Relaxed structures from a DFT study of Mn on Al's site in AlP (F-43m)

They can include metastable forms and reference structures, such as a clean host or a free molecule. Learned potentials proposed many of the starting structures, and made any amorphous part.

A periodic cell (Al26MnP27, charge +4), relaxed in r2SCAN with forces of up to 0.14 eV/Å left:
54
Lattice="-8.2175 0 8.2175 0 8.2175 8.2175 -8.2175 8.2175 0" pbc="T T T"
Al -2.768 2.787 0.067
Al -5.454 5.464 0.055
Al -2.763 0.039 2.762
Al -5.466 2.756 2.754
Al -0.059 2.78 2.766
Al -8.172 5.469 2.758
Al -2.748 5.484 2.753
Al -5.46 8.189 2.76
P -4.107 4.112 4.11
P -6.854 6.857 4.118
P -9.573 9.562 4.119
Al -8.154 2.788 5.443
Al -2.765 8.185 5.448
Al -5.456 0.038 5.455
Al -2.751 2.75 5.465
Al -10.947 5.488 5.49
Al -5.469 5.486 5.464
Al -0.049 5.464 5.454
Al -8.212 8.218 5.508
Al -5.494 10.954 5.493
P -9.591 6.847 6.845
P -6.847 9.584 6.849
P -6.861 4.136 6.86
P -4.12 6.859 6.851
P -12.315 9.562 6.864
P -9.575 12.303 6.858
Al -5.456 2.779 8.156
Al -8.215 5.52 8.219
Al -2.766 5.46 8.161
Al -10.928 8.217 8.226
Al -5.504 8.218 8.213
Al -8.215 10.932 8.219
Mn -8.212 16.406 8.222
P -15.196 9.473 9.45
P -9.496 15.153 9.479
P -9.571 4.137 9.576
P -6.841 6.848 9.593
P -12.314 6.856 9.587
P -9.585 9.584 9.588
P -4.12 9.566 9.577
P -12.328 12.321 9.595
P -6.856 12.305 9.582
Al -5.487 5.484 10.946
Al -8.218 8.219 10.929
Al -10.943 10.952 10.939
P -9.578 6.86 12.316
P -12.327 9.621 12.326
P -6.858 9.565 12.318
P -15.053 12.323 12.326
P -9.604 12.323 12.326
P -12.326 15.05 12.326
P -12.325 12.321 15.053
P -9.443 9.459 15.22
P -15.159 15.153 15.172

A periodic cell (Al26MnP27, charge +4, atomic moments summing to 2.4 μB), relaxed in r2SCAN:
54
Lattice="-8.2175 0 8.2175 0 8.2175 8.2175 -8.2175 8.2175 0" pbc="T T T"
Al -5.455 5.463 0.04
Al -2.74 2.752 0.06
Al -5.472 2.764 2.745
Al -0.056 2.75 2.745
Al -2.762 0.041 2.76
Al -8.184 5.465 2.758
P -4.108 4.127 4.109
P -6.855 6.854 4.102
P -9.599 9.584 4.119
Al -5.454 0.04 5.457
Al -8.162 2.749 5.477
Al -2.745 2.76 5.473
Al -10.95 5.469 5.482
Al -5.478 5.515 5.476
Al -0.04 5.462 5.459
Al -8.233 8.237 5.483
Al -5.487 10.958 5.486
P -6.843 4.127 6.841
P -9.592 6.823 6.843
P -12.314 9.584 6.838
P -9.586 12.316 6.848
P -4.107 6.858 6.851
P -6.858 9.562 6.855
Al -5.473 2.753 8.159
Al -8.215 5.501 8.219
Al -2.763 5.462 8.172
Al -10.949 8.238 8.204
Al -5.485 8.239 8.232
Al -8.217 10.975 8.217
Mn -8.211 16.393 8.223
P -15.116 9.569 9.532
P -9.591 4.128 9.595
P -6.841 6.825 9.593
P -12.329 6.854 9.583
P -9.578 9.562 9.579
P -4.121 9.585 9.598
P -12.326 12.3 9.588
P -6.85 12.318 9.587
P -9.575 15.084 9.563
Al -10.956 5.515 10.961
Al -5.484 5.468 10.953
Al -13.695 8.223 10.956
Al -8.201 8.238 10.952
Al -10.946 10.957 10.951
P -9.579 6.858 12.332
P -12.325 9.581 12.328
P -6.835 9.585 12.318
P -15.067 12.301 12.325
P -9.585 12.298 12.33
P -12.326 15.034 12.326
Al -10.953 8.223 13.7
P -9.53 9.559 15.128
P -12.323 12.297 15.067
P -15.081 15.083 15.084

A periodic cell (Al26MnP27, atomic moments summing to 3.7 μB), relaxed in r2SCAN:
54
Lattice="-8.2175 0 8.2175 0 8.2175 8.2175 -8.2175 8.2175 0" pbc="T T T"
Al -5.473 5.456 0.02
Al -2.718 0.027 2.724
Al -5.468 2.723 2.747
Al -2.747 5.483 2.74
Al -8.196 5.455 2.753
P -4.109 4.105 4.109
P -6.843 6.851 4.106
P -9.569 9.596 4.102
Al -5.499 0.027 5.494
Al -2.749 2.721 5.471
Al -8.231 2.754 5.491
Al -10.951 5.488 5.485
Al -5.473 5.483 5.475
Al -0.022 5.456 5.466
Al -8.209 8.216 5.476
P -6.848 4.127 6.847
P -4.102 6.851 6.843
P -6.841 9.591 6.844
P -9.595 12.3 6.839
P -9.586 6.864 6.851
P -12.339 9.594 6.864
Al -10.939 2.751 8.205
Al -5.494 2.754 8.23
Al -8.217 5.488 8.219
Al -2.743 5.459 8.196
Al -10.963 8.216 8.225
Al -5.471 8.216 8.211
Al -8.218 10.944 8.217
Mn -8.212 16.418 8.222
P -9.587 4.127 9.589
P -12.336 6.853 9.591
P -6.848 6.864 9.585
P -15.061 9.597 9.6
P -9.593 9.591 9.591
P -4.098 9.593 9.572
P -12.328 12.336 9.594
P -6.842 12.299 9.595
P -9.574 15.012 9.583
Al -8.203 2.758 10.948
Al -5.482 5.489 10.951
Al -13.698 8.237 10.959
Al -8.225 8.216 10.96
Al -10.96 10.96 10.962
P -9.594 6.849 12.327
P -12.324 9.595 12.329
P -6.865 9.595 12.331
P -15.054 12.337 12.325
P -9.595 12.335 12.331
P -12.326 15.075 12.327
Al -10.95 8.235 13.698
Al -13.689 10.96 13.694
P -9.587 9.593 15.059
P -12.321 12.335 15.06
P -15.078 15.011 15.069

A periodic cell (Al26MnP27, charge -2, atomic moments summing to 4.1 μB), relaxed in r2SCAN with forces of up to 0.10 eV/Å left:
54
Lattice="-8.2175 0 8.2175 0 8.2175 8.2175 -8.2175 8.2175 0" pbc="T T T"
P -4.109 4.112 4.108
P -6.849 6.849 4.096
P -9.583 9.595 4.101
Al -10.951 5.471 5.482
Al -5.482 5.485 5.479
Al -8.213 8.215 5.468
Al -10.956 10.943 5.479
Al -8.196 13.692 5.499
P -6.843 4.118 6.844
P -4.098 6.847 6.849
P -6.841 9.591 6.84
P -9.588 12.317 6.847
P -9.585 6.86 6.851
P -12.336 9.592 6.851
Mn -8.215 0.017 8.219
Al -8.217 5.472 8.218
Al -10.965 8.215 8.223
Al -5.469 8.215 8.213
Al -8.217 10.948 8.218
Al -13.708 10.956 8.241
Al -10.934 13.692 8.239
Al -5.5 13.692 8.196
P -9.59 4.118 9.593
P -12.339 6.849 9.587
P -6.849 6.86 9.584
P -15.042 9.626 9.612
P -9.593 9.591 9.595
P -4.1 9.592 9.584
P -12.327 12.336 9.589
P -6.848 12.319 9.586
P -9.599 15.041 9.599
Al -13.711 8.24 10.944
Al -16.411 10.957 10.948
Al -8.239 13.693 10.937
Al -10.94 16.407 10.945
Al -10.954 5.485 10.955
Al -5.481 5.473 10.955
Al -8.221 8.214 10.968
Al -5.48 10.944 10.955
Al -10.96 10.961 10.967
P -9.586 6.847 12.338
P -12.324 9.581 12.329
P -6.851 9.594 12.333
P -15.063 12.338 12.324
P -9.587 12.337 12.331
P -12.326 15.065 12.327
Al -10.938 8.237 13.712
Al -13.689 10.96 13.689
Al -8.24 10.955 13.708
Al -13.712 16.407 13.708
P -9.608 9.623 15.044
P -12.323 12.334 15.066
P -15.054 15.041 15.054
Al -10.942 10.955 16.414

A periodic cell (Al26MnP27, charge -1, atomic moments summing to 4.3 μB), relaxed in r2SCAN:
54
Lattice="-8.2175 0 8.2175 0 8.2175 8.2175 -8.2175 8.2175 0" pbc="T T T"
Al -5.481 2.745 2.737
P -4.109 4.119 4.108
P -6.851 6.853 4.103
P -9.592 9.595 4.106
Al -2.737 2.745 5.48
Al -5.481 5.488 5.48
Al -8.219 8.22 5.471
P -6.845 4.112 6.845
P -9.587 6.851 6.847
P -12.328 9.595 6.843
P -6.848 9.592 6.848
P -9.587 12.337 6.847
P -4.104 6.851 6.85
Al -8.217 5.472 8.218
Al -10.963 8.22 8.216
Al -5.471 8.22 8.219
Al -13.705 10.949 8.235
Al -8.218 10.966 8.218
Al -10.954 13.699 8.239
Mn -8.215 16.412 8.22
P -9.589 4.112 9.591
P -12.331 6.853 9.584
P -6.846 6.851 9.588
P -15.045 9.613 9.607
P -9.587 9.591 9.587
P -4.107 9.594 9.592
P -12.33 12.323 9.586
P -6.848 12.338 9.587
P -9.621 15.037 9.621
Al -13.704 8.241 10.949
Al -16.417 10.948 10.948
Al -10.955 5.488 10.954
Al -8.215 8.219 10.965
Al -10.961 10.958 10.964
Al -13.693 13.688 10.96
Al -8.24 13.699 10.955
Al -10.954 16.418 10.955
P -9.585 6.851 12.331
P -12.324 9.585 12.328
P -6.843 9.594 12.329
P -15.066 12.323 12.323
P -9.584 12.322 12.333
P -12.326 15.065 12.327
Al -10.946 8.239 13.707
Al -8.234 10.946 13.708
Al -13.688 10.957 13.691
Al -16.412 13.699 13.698
Al -10.958 13.687 13.695
Al -13.697 16.418 13.699
P -9.605 9.609 15.048
P -15.031 15.037 15.032
P -12.32 12.322 15.068
Al -10.945 10.947 16.419
Al -13.697 13.699 16.413

A periodic cell (Al26MnP27, charge +1, atomic moments summing to 3 μB), relaxed in r2SCAN with forces of up to 0.16 eV/Å left:
54
Lattice="-8.2175 0 8.2175 0 8.2175 8.2175 -8.2175 8.2175 0" pbc="T T T"
Al -5.46 5.488 0.036
Al -5.48 2.753 2.737
Al -2.73 5.452 2.735
Al -8.231 10.943 2.749
Al -2.754 0.059 2.754
Al -8.184 5.487 2.762
Al -5.436 8.186 2.783
P -4.107 4.105 4.11
P -6.837 6.848 4.138
P -9.581 9.589 4.132
Al -2.773 8.199 5.442
Al -5.465 0.06 5.463
Al -2.734 2.754 5.483
Al -10.947 5.484 5.488
Al -5.483 5.452 5.487
Al -0.034 5.491 5.461
Al -8.211 8.214 5.498
Al -5.483 10.959 5.486
P -4.132 6.853 6.837
P -6.859 4.084 6.855
P -9.579 6.845 6.856
P -12.303 9.589 6.853
P -6.851 9.6 6.853
P -9.582 12.34 6.851
Mn -8.217 0.027 8.218
Al -8.217 5.465 8.217
Al -2.753 5.492 8.18
Al -10.938 8.214 8.224
Al -5.494 8.216 8.213
Al -13.689 10.941 8.2
Al -2.747 10.944 8.223
Al -8.215 10.966 8.22
P -9.578 4.085 9.578
P -12.298 6.848 9.598
P -6.857 6.847 9.577
P -15.042 9.511 9.613
P -9.583 9.601 9.582
P -4.128 9.592 9.58
P -12.326 12.333 9.591
P -6.849 12.34 9.588
P -9.57 15.097 9.581
Al -5.489 5.486 10.944
Al -8.222 8.216 10.939
Al -10.95 10.958 10.951
P -9.597 6.852 12.302
P -12.327 9.612 12.326
P -6.856 9.593 12.305
P -15.059 12.334 12.327
P -9.595 12.336 12.323
P -12.328 15.059 12.326
Al -8.215 10.945 13.685
P -9.606 9.524 15.043
P -12.329 12.335 15.06
P -15.073 15.097 15.081

A periodic cell (Al63MnP64, charge +2, atomic moments summing to 2.4 μB), relaxed in r2SCAN:
128
Lattice="-10.9567 0 10.9567 0 10.9567 10.9567 -10.9567 10.9567 0" pbc="T T T"
Al -2.749 2.75 0.048
Al -5.477 5.476 0.021
Al -8.201 8.204 0.037
Al -5.488 2.751 2.749
Al -8.211 5.475 2.747
Al -2.748 5.491 2.749
Al -5.47 8.213 2.748
Al -8.207 10.922 2.749
Al -2.759 0.043 2.759
Al -0.045 2.751 2.75
Al -10.922 8.205 2.756
P -4.109 4.113 4.11
P -6.848 6.852 4.109
P -9.591 9.592 4.119
P -12.325 12.324 4.127
Al -5.478 0.024 5.479
Al -8.209 2.751 5.468
Al -2.748 2.751 5.489
Al -10.938 5.476 5.48
Al -5.479 5.483 5.479
Al -0.02 5.477 5.478
Al -13.691 8.218 5.49
Al -8.21 8.214 5.487
Al -2.747 8.213 5.47
Al -5.478 10.945 5.478
Al -10.955 10.956 5.504
Al -8.221 13.69 5.481
P -6.848 4.112 6.848
P -4.109 6.852 6.848
P -9.589 6.855 6.851
P -12.329 9.585 6.853
P -6.852 9.59 6.852
P -15.06 12.326 6.853
P -9.584 12.331 6.852
P -12.327 15.063 6.854
Al -8.198 0.042 8.198
Al -10.912 2.749 8.208
Al -5.468 2.751 8.208
Al -13.688 5.48 8.226
Al -8.209 5.492 8.208
Al -2.746 5.475 8.21
Al -16.423 8.218 8.222
Al -10.954 8.224 8.223
Al -5.487 8.214 8.209
Al -0.036 8.204 8.201
Al -2.748 10.921 8.207
Al -13.69 10.959 8.224
Al -8.222 10.956 8.222
Al -10.958 13.692 8.223
Al -5.48 13.69 8.222
Al -8.218 16.424 8.22
P -9.589 4.126 9.588
P -12.328 6.854 9.585
P -6.852 6.856 9.588
P -15.061 9.586 9.585
P -9.588 9.591 9.589
P -4.121 9.593 9.59
P -17.786 12.324 9.588
P -12.326 12.328 9.588
P -6.853 12.331 9.584
P -15.059 15.063 9.586
P -9.584 15.062 9.584
P -12.322 17.794 9.591
Al -8.206 2.751 10.91
Al -5.479 5.477 10.935
Al -2.756 8.204 10.918
Al -10.956 5.505 10.956
Al -13.689 8.224 10.959
Al -8.223 8.224 10.955
Al -16.409 10.956 10.959
Al -10.956 10.959 10.957
Al -5.505 10.957 10.956
Al -13.691 13.692 10.956
Al -8.222 13.692 10.959
Al -10.956 16.412 10.957
Mn -10.955 21.89 10.959
P -12.323 4.127 12.324
P -15.061 6.855 12.325
P -9.585 6.854 12.329
P -17.793 9.592 12.323
P -12.325 9.591 12.325
P -6.853 9.586 12.329
P -20.581 12.3 12.288
P -15.06 12.331 12.329
P -9.588 12.328 12.326
P -4.127 12.324 12.325
P -17.811 15.058 12.328
P -12.329 15.063 12.329
P -6.854 15.064 12.328
P -15.063 17.806 12.333
P -9.592 17.795 12.323
P -12.314 20.573 12.31
Al -8.225 5.481 13.689
Al -10.958 8.224 13.69
Al -5.49 8.219 13.692
Al -13.691 10.956 13.692
Al -8.223 10.959 13.691
Al -16.432 13.689 13.693
Al -10.954 13.693 13.691
Al -13.694 16.423 13.696
P -12.324 6.855 15.061
P -15.061 9.589 15.062
P -9.585 9.586 15.061
P -17.812 12.327 15.058
P -12.329 12.332 15.061
P -6.852 12.326 15.061
P -20.543 15.058 15.059
P -15.069 15.06 15.07
P -9.587 15.064 15.06
P -17.806 17.798 15.064
P -12.333 17.806 15.063
P -15.064 20.534 15.065
Al -8.221 8.219 16.424
Al -10.958 10.957 16.41
Al -13.691 13.689 16.435
Al -16.435 16.433 16.436
P -12.322 9.592 17.793
P -15.058 12.326 17.813
P -9.588 12.324 17.788
P -17.801 15.061 17.802
P -12.326 15.056 17.813
P -20.537 17.806 17.807
P -15.063 17.797 17.807
P -17.805 20.534 17.806
P -15.057 15.057 20.544
P -17.806 17.806 20.538
P -12.287 12.295 20.585
P -20.559 20.572 20.558

A periodic cell (Al63MnP64, atomic moments summing to 3.7 μB), relaxed in r2SCAN:
128
Lattice="-10.9567 0 10.9567 0 10.9567 10.9567 -10.9567 10.9567 0" pbc="T T T"
Al -5.478 5.475 0.001
Al -2.703 0.016 2.709
Al -10.938 8.195 2.747
Al -5.483 8.215 2.74
P -4.107 4.103 4.106
P -6.848 6.84 4.109
P -9.581 9.582 4.109
P -12.309 12.329 4.103
Al -5.478 0.005 5.478
Al -10.954 5.476 5.479
Al -5.479 5.47 5.477
Al -0.003 5.476 5.477
Al -13.689 8.218 5.477
Al -8.214 8.214 5.479
Al -2.744 8.214 5.476
Al -10.949 10.951 5.475
Al -13.694 13.687 5.471
P -6.852 4.104 6.849
P -9.587 6.848 6.847
P -4.11 6.84 6.846
P -12.325 9.589 6.846
P -6.843 9.584 6.845
P -15.067 12.323 6.849
P -9.582 12.325 6.844
P -12.326 15.055 6.841
Al -8.255 0.015 8.247
Al -10.976 2.755 8.22
Al -13.697 5.485 8.217
Al -8.219 5.478 8.219
Al -16.438 8.218 8.224
Al -10.955 8.219 8.216
Al -5.475 8.215 8.216
Al -0.019 8.195 8.208
Al -13.696 10.953 8.219
Al -8.212 10.954 8.213
Al -16.447 13.685 8.221
Al -10.955 13.689 8.214
Al -13.705 16.413 8.209
Al -8.217 16.432 8.216
P -9.591 4.115 9.588
P -6.846 6.848 9.587
P -12.327 6.856 9.587
P -15.07 9.589 9.589
P -9.585 9.59 9.585
P -4.102 9.584 9.58
P -17.819 12.326 9.604
P -12.328 12.325 9.586
P -6.841 12.325 9.582
P -15.074 15.054 9.587
P -9.584 15.059 9.583
P -12.333 17.775 9.578
Al -13.682 2.749 10.937
Al -2.735 8.201 10.937
Al -5.471 10.951 10.949
Mn -10.955 0.022 10.958
Al -8.232 2.75 10.975
Al -10.957 5.486 10.957
Al -5.479 5.476 10.954
Al -13.699 8.219 10.958
Al -8.215 8.22 10.954
Al -16.443 10.951 10.964
Al -10.957 10.955 10.956
Al -13.701 13.689 10.958
Al -8.213 13.688 10.953
Al -10.957 16.419 10.956
Al -8.221 19.156 10.974
P -12.323 4.115 12.324
P -15.069 6.848 12.326
P -9.587 6.856 12.326
P -17.813 9.584 12.331
P -12.329 9.59 12.327
P -6.844 9.589 12.323
P -15.072 12.325 12.33
P -9.587 12.325 12.326
P -4.095 12.327 12.308
P -17.802 15.075 12.33
P -12.33 15.059 12.329
P -6.841 15.053 12.325
P -15.065 17.802 12.323
P -9.581 17.776 12.334
P -12.3 20.488 12.312
P -20.53 12.343 12.355
Al -10.939 2.757 13.694
Al -13.695 5.478 13.693
Al -8.216 5.486 13.697
Al -10.959 8.219 13.696
Al -5.475 8.219 13.688
Al -19.176 10.971 13.699
Al -13.702 10.954 13.699
Al -8.218 10.953 13.693
Al -16.439 13.697 13.7
Al -10.96 13.688 13.698
Al -5.468 13.685 13.691
Al -13.696 16.432 13.696
Al -8.21 16.413 13.702
P -15.048 20.547 15.049
P -12.327 6.847 15.065
P -15.071 9.584 15.066
P -9.589 9.589 15.066
P -17.799 12.326 15.072
P -12.332 12.325 15.068
P -6.848 12.322 15.063
P -20.538 15.079 15.073
P -15.068 15.069 15.067
P -9.589 15.054 15.071
P -17.802 17.815 15.066
P -12.326 17.798 15.069
Al -8.224 8.218 16.435
Al -16.435 10.96 16.435
Al -10.965 10.951 16.438
Al -19.17 13.698 16.433
Al -13.7 13.698 16.438
Al -8.22 13.686 16.441
Al -16.435 16.442 16.435
P -12.334 9.582 17.803
P -15.071 12.326 17.798
P -9.605 12.329 17.81
P -17.801 15.069 17.803
P -12.332 15.078 17.797
P -20.545 17.799 17.8
P -15.067 17.815 17.804
P -17.822 20.547 17.82
Al -13.693 10.971 19.171
Al -16.429 13.697 19.17
P -12.34 12.342 20.517
P -15.068 15.074 20.54
P -17.805 17.801 20.546
P -20.571 20.487 20.557

A periodic cell (Al63MnP64, charge -1, atomic moments summing to 4.3 μB), relaxed in r2SCAN:
128
Lattice="-10.9567 0 10.9567 0 10.9567 10.9567 -10.9567 10.9567 0" pbc="T T T"
P -4.109 4.111 4.108
P -6.849 6.851 4.107
P -9.589 9.587 4.102
P -12.329 12.328 4.102
Al -5.479 5.481 5.478
Al -8.224 8.224 5.473
Al -10.958 10.956 5.466
Al -13.692 13.692 5.474
P -6.849 4.111 6.848
P -9.588 6.847 6.845
P -4.109 6.851 6.848
P -12.327 9.588 6.845
P -6.846 9.587 6.845
P -15.068 12.328 6.845
P -9.589 12.325 6.845
P -12.327 15.069 6.845
Al -8.223 5.475 8.223
Al -10.959 8.214 8.215
Al -5.474 8.223 8.223
Al -13.699 10.955 8.214
Al -8.215 10.958 8.215
Al -16.439 13.692 8.221
Al -10.956 13.698 8.214
Al -13.691 16.44 8.222
P -9.586 4.103 9.586
P -12.325 6.845 9.588
P -6.846 6.847 9.587
P -15.068 9.588 9.587
P -9.587 9.586 9.586
P -4.103 9.586 9.588
P -17.811 12.328 9.584
P -12.327 12.327 9.586
P -6.846 12.325 9.589
P -15.068 15.069 9.586
P -9.588 15.067 9.588
P -12.327 17.812 9.586
Al -10.957 5.464 10.957
Al -13.698 8.214 10.955
Al -8.215 8.214 10.959
Al -16.447 10.956 10.955
Al -10.956 10.956 10.957
Al -5.466 10.956 10.958
Al -19.182 13.687 10.977
Al -13.699 13.698 10.957
Al -8.215 13.698 10.956
Al -16.436 16.434 10.964
Al -10.957 16.446 10.956
Al -13.69 19.179 10.979
Mn -10.955 21.908 10.958
P -12.328 4.103 12.328
P -15.068 6.847 12.326
P -9.588 6.845 12.325
P -17.811 9.587 12.325
P -12.327 9.586 12.327
P -6.845 9.588 12.326
P -15.068 12.325 12.324
P -9.586 12.328 12.327
P -4.103 12.327 12.329
P -17.799 15.07 12.323
P -12.326 15.067 12.325
P -6.846 15.069 12.327
P -15.072 17.797 12.326
P -9.588 17.811 12.326
P -20.516 12.355 12.354
P -12.356 20.515 12.356
Al -13.691 5.475 13.691
Al -16.44 8.224 13.689
Al -10.954 8.214 13.698
Al -19.183 10.977 13.687
Al -13.698 10.958 13.698
Al -8.214 10.954 13.699
Al -21.893 13.687 13.688
Al -16.44 13.694 13.697
Al -10.958 13.698 13.699
Al -5.474 13.691 13.691
Al -19.174 16.427 13.697
Al -13.698 16.436 13.699
Al -8.223 16.44 13.69
Al -16.433 19.169 13.698
Al -10.98 19.18 13.689
Al -13.69 21.89 13.69
P -12.326 6.847 15.068
P -15.068 9.588 15.067
P -9.587 9.588 15.068
P -17.799 12.323 15.071
P -12.324 12.325 15.068
P -6.845 12.327 15.068
P -20.547 15.07 15.071
P -15.065 15.061 15.066
P -9.587 15.069 15.068
P -17.805 17.8 15.065
P -12.326 17.797 15.072
P -15.072 20.543 15.072
Al -13.69 8.223 16.439
Al -16.435 10.964 16.435
Al -10.955 10.956 16.448
Al -19.173 13.694 16.429
Al -13.696 13.694 16.442
Al -8.222 13.691 16.439
Al -21.906 16.434 16.435
Al -16.434 16.429 16.436
Al -10.964 16.434 16.436
Al -19.172 19.169 16.438
Al -13.698 19.169 16.433
Al -16.435 21.905 16.435
P -12.325 9.587 17.811
P -15.07 12.322 17.8
P -9.584 12.327 17.811
P -17.804 15.061 17.805
P -12.323 15.069 17.8
P -20.544 17.797 17.798
P -15.064 17.8 17.805
P -17.798 20.543 17.798
Al -13.687 10.976 19.184
Al -16.429 13.694 19.174
Al -10.977 13.686 19.183
Al -19.171 16.436 19.172
Al -13.696 16.426 19.174
Al -21.89 19.179 19.181
Al -16.437 19.169 19.172
Al -19.179 21.89 19.18
P -12.353 12.353 20.517
P -15.07 15.069 20.547
P -17.798 17.797 20.544
P -20.514 20.515 20.514
Al -13.687 13.686 21.894
Al -16.434 16.434 21.906
Al -19.181 19.179 21.89

A periodic cell (Al63MnP64, charge +1, atomic moments summing to 3.1 μB), relaxed in r2SCAN:
128
Lattice="-10.9567 0 10.9567 0 10.9567 10.9567 -10.9567 10.9567 0" pbc="T T T"
Al -5.479 5.477 0.009
Al -8.208 8.231 0.034
Al -2.744 0.042 2.744
Al -5.485 2.744 2.739
Al -8.213 5.477 2.743
Al -2.735 5.462 2.735
Al -5.464 8.202 2.746
Al -10.963 13.679 2.744
Al -10.923 8.229 2.753
Al -8.172 10.938 2.787
P -4.106 4.102 4.108
P -6.844 6.843 4.112
P -9.573 9.587 4.134
P -12.318 12.322 4.127
Al -5.478 0.025 5.478
Al -8.216 2.745 5.47
Al -10.948 5.477 5.477
Al -5.477 5.471 5.479
Al -0.01 5.477 5.479
Al -13.69 8.222 5.484
Al -8.21 8.201 5.494
Al -2.745 8.203 5.464
Al -5.478 10.941 5.478
Al -10.949 10.952 5.501
Al -13.696 13.701 5.487
Al -8.213 13.695 5.487
P -6.848 4.102 6.849
P -4.11 6.844 6.846
P -9.588 6.839 6.858
P -12.325 9.582 6.856
P -6.851 9.583 6.853
P -15.058 12.325 6.855
P -9.582 12.332 6.855
P -12.325 15.066 6.854
Al -8.214 0.042 8.21
Al -5.47 2.744 8.216
Al -8.221 5.462 8.221
Al -2.741 5.478 8.214
Al -16.43 8.223 8.223
Al -10.954 8.212 8.224
Al -5.49 8.204 8.212
Al -0.034 8.235 8.207
Al -2.781 10.948 8.172
Al -13.688 10.955 8.225
Al -8.221 10.953 8.222
Al -10.954 13.698 8.224
Al -5.487 13.696 8.212
P -9.598 4.086 9.593
P -12.327 6.84 9.586
P -6.857 6.84 9.588
P -15.058 9.583 9.589
P -9.59 9.585 9.589
P -4.128 9.593 9.573
P -17.788 12.321 9.594
P -12.324 12.33 9.589
P -6.855 12.333 9.582
P -15.06 15.065 9.588
P -9.585 15.076 9.586
P -12.325 17.808 9.587
Al -5.477 5.477 10.945
Al -2.744 8.237 10.921
Al -5.499 10.954 10.949
Al -19.174 13.676 10.948
Mn -10.958 0.046 10.956
Al -10.957 5.474 10.955
Al -13.689 8.212 10.958
Al -8.225 8.213 10.954
Al -16.413 10.952 10.964
Al -10.957 10.957 10.956
Al -13.689 13.698 10.959
Al -8.223 13.699 10.955
Al -2.743 13.68 10.955
Al -10.955 16.436 10.958
P -12.318 4.086 12.316
P -15.056 6.839 12.325
P -9.588 6.841 12.324
P -17.782 9.588 12.34
P -12.324 9.585 12.323
P -6.855 9.584 12.323
P -15.059 12.332 12.33
P -9.589 12.331 12.323
P -4.123 12.324 12.316
P -17.807 15.056 12.329
P -12.328 15.076 12.327
P -6.852 15.066 12.325
P -15.058 17.821 12.322
P -9.586 17.808 12.329
P -12.306 20.565 12.32
P -20.513 12.261 12.362
Al -8.22 5.477 13.693
Al -10.959 8.213 13.687
Al -5.485 8.224 13.689
Al -13.692 10.953 13.691
Al -8.225 10.956 13.687
Al -16.427 13.695 13.7
Al -10.958 13.699 13.689
Al -13.691 16.445 13.692
P -12.325 6.84 15.055
P -15.061 9.583 15.061
P -9.589 9.584 15.056
P -17.785 12.334 15.085
P -12.331 12.333 15.057
P -6.855 12.326 15.057
P -20.54 15.058 15.064
P -15.065 15.08 15.063
P -9.588 15.066 15.06
P -17.808 17.809 15.061
P -12.323 17.817 15.062
P -15.061 20.545 15.06
Al -8.223 8.224 16.427
Al -10.963 10.954 16.412
Al -13.701 13.696 16.426
Al -16.437 16.445 16.433
P -12.34 9.592 17.782
P -15.086 12.334 17.783
P -9.597 12.325 17.787
P -17.807 15.08 17.806
P -12.332 15.062 17.801
P -20.547 17.82 17.809
P -15.065 17.808 17.805
P -17.81 20.545 17.808
Al -10.959 13.683 19.165
Al -19.178 16.445 19.178
Al -13.696 16.433 19.173
P -12.355 12.271 20.509
P -15.067 15.06 20.539
P -17.81 17.819 20.548
P -20.555 20.566 20.559

A periodic cell (Al26MnP27, charge +2, net moment 2 μB), relaxed in HSE06:
54
Lattice="-8.2175 0 8.2175 0 8.2175 8.2175 -8.2175 8.2175 0" pbc="T T T"
Al -2.75 2.757 0.067
Al -5.448 5.45 0.052
Al -5.474 2.75 2.743
Al -2.746 5.483 2.748
Al -2.77 0.066 2.77
Al -0.063 2.76 2.754
Al -8.171 5.454 2.772
Al -5.458 8.189 2.754
P -4.113 4.12 4.11
P -6.847 6.861 4.115
P -9.583 9.589 4.129
Al -5.447 0.066 5.448
Al -0.051 5.452 5.449
Al -8.159 2.754 5.467
Al -2.743 2.752 5.471
Al -10.938 5.476 5.493
Al -5.473 5.487 5.473
Al -8.214 8.214 5.495
Al -2.752 8.19 5.459
Al -5.481 10.945 5.484
P -6.848 4.133 6.846
P -4.118 6.865 6.846
P -12.303 9.592 6.848
P -6.846 9.592 6.845
P -9.59 6.853 6.851
P -9.585 12.317 6.852
Al -5.462 2.759 8.152
Al -8.215 5.497 8.215
Al -2.772 5.455 8.161
Al -10.941 8.22 8.223
Al -5.497 8.216 8.216
Al -8.213 10.944 8.216
Mn -8.21 16.381 8.225
P -9.585 4.139 9.586
P -12.316 6.856 9.585
P -6.851 6.853 9.59
P -15.064 9.609 9.587
P -9.586 9.598 9.586
P -4.13 9.588 9.584
P -12.328 12.315 9.599
P -6.853 12.32 9.588
P -9.63 15.042 9.625
Al -5.492 5.479 10.941
Al -8.221 8.221 10.942
Al -10.952 10.937 10.958
P -9.584 6.858 12.316
P -12.33 9.592 12.331
P -6.85 9.592 12.307
P -15.056 12.317 12.32
P -9.594 12.312 12.332
P -12.324 15.041 12.328
P -15.025 15.042 15.025
P -9.584 9.598 15.074
P -12.316 12.316 15.058
